Ta4Mo (space group I4/m) was studied in WC, where its density of states N(E) averaged over approximately E_F ± 0.2 eV equals 1.066 states/eV per atom.
Within r2SCAN, Zn4HgTe5 (space group P3m1, No. 156) is found to have an E_form of -0.5 eV per atom.
Within PBEsol, CuAu-type silver indium sulfide is found to have an E_form of -0.4 eV per atom.
Al2In5As4Sb3 (space group R3m, No. 160) was studied in SevenNet-l3i5 (machine-learned potential), where its atomic volume equals 31 A^3/atom.
Within HSE06, LuBa2SbO6 (space group Fm-3m, No. 225) (remark: doubtful: it includes the strain energy of another functional's geometry) is found to have an E_form of -2.8 eV per atom.
TlSe-type InGaTe2 (space group I4/mcm) was studied in PET-MAD-S 1.6 (machine-learned potential), where its lowest zone-centre optic mode frequency (negative when imaginary) equals -31.50 cm-1.
PbK2SeTe (space group P21/m, No. 11) was studied in rev-vdW-DF2, where its electron effective mass m* equals 0.36 m₀.
Ti2W2N3 (space group I4/mmm) was studied in HSEsol, where its calculated bandgap equals 0.0 eV.
Within vdW-DF3-opt2, 2H-tungsten disulfide (+1.5% biaxial strain in (0001), no Poisson relaxation) is found to have a calculated E_g (direct) of 1.615 eV. Experiment gives unstrained WS2 (P63/mmc) a smallest direct gap of 1.98 eV (300 K, A exciton transition energy, exciton binding not added).
Within vdW-DF2, Ga5IrLa (space group P4/mmm, No. 123) (remark: without LO-TO splitting) is found to have a highest phonon wavenumber at q = 0 (without LO–TO splitting) of 195 cm-1.
Within LDA, kesterite CZTS ((001)-plane biaxial strain: +3.6%) is found to have a strain energy per atom of 12.78 meV atom⁻¹ and a mean in-plane normal stress in the tension-positive convention of 3.028 GPa.
Cd5STe4 (space group R3m, No. 160) (+1.6% axial strain in the [1-100] direction) was studied in PBEsol, where its atomic volume equals 32 A^3/atom.
AlGa3InN5 (space group R3m, No. 160) ((0001)-plane biaxial strain: -1.6%) was studied in HSE06, where its lowest zone-centre optic mode frequency (negative when imaginary) equals 69.46 cm-1.
Within r2SCAN, InAl6N7 (space group R3m) (+1% uniaxial strain along [0001], other dimensions held) is found to have a calculated E_g (direct) of 1.674 eV.
Within r2SCAN+D4, 15R-zinc sulfide (space group R3m, No. 160) is found to have an atomic volume of 19 A^3/atom. Experimentally, it has a volume of 19.85 Å³/atom (15-layer polytype, diffraction).
Al3GaSb4 (space group P-43m, No. 215) was studied in evGW0@PBEsol, where its calculated E_g (direct) equals 1.328 eV.
delafossite CuGaO2 (space group R-3m) (+0.8% uniaxial strain along [0001]) was studied in PBEsol, where its calculated E_g (direct) equals 1.592 eV. When CuGaO2 (Pna21) is measured, the optical gap is 1.47 eV (at an unstated temperature, by diffuse reflectance, on a powder).
Within r2SCAN, HfMg2O4 (space group C2/m, No. 12) ((100)-plane biaxial strain: -0.75%) is found to have a length of lattice vector a of 11.05 Å, a length of lattice vector b of 3.277 Å, a c of 5.095 Å, a D_calc of 5.459 g/cc, a mean NN distance of 1.971 Å and a shortest Mg–neighbor distance in the first coordination shell of 1.946 Å.
Within PET-OMAD-S (machine-learned potential), InPtZr (space group P63/mmc, No. 194) (remark: without LO-TO splitting) is found to have a highest phonon wavenumber at q = 0 (without LO–TO splitting) of 198 cm-1.
Within r2SCAN, NiYSi (space group P-6m2, No. 187) (remark: doubtful: it relaxed to a cell whose proportions differ from the given one's by over 8%) is found to have an E_form of -0.8 eV per atom.
Hg4Be2TeSe5 (space group Cm, No. 8) was studied in HSE06, where its calculated E_g (direct) equals 1.029 eV.
ZnMgO2 (space group I41/amd, No. 141) (-0.8% axial strain in the [001] direction) was studied in rigid-ion Morse (force field), where its atomic volume equals 9 A^3/atom.
Within PBEsol, Li2Rb2SeTe (space group P4mm, No. 99) is found to have an elastic tensor component C33 of 32.74 GPa, an elastic tensor component C44 of 10.05 GPa, a Poisson's ratio (Voigt–Reuss–Hill average) of 0.252, an aggregate compressional wave velocity V_P of 3.177 km/s, an isotropic aggregate V_S of 1.831 km/s and a Θ_D (elastic) of 198.1 K.
Within HSE06, ZrRu2Sn (space group Fm-3m) (+1% biaxial strain in the (001) plane) (remark: doubtful) is found to have a calculated E_g (direct) of 0.412 eV.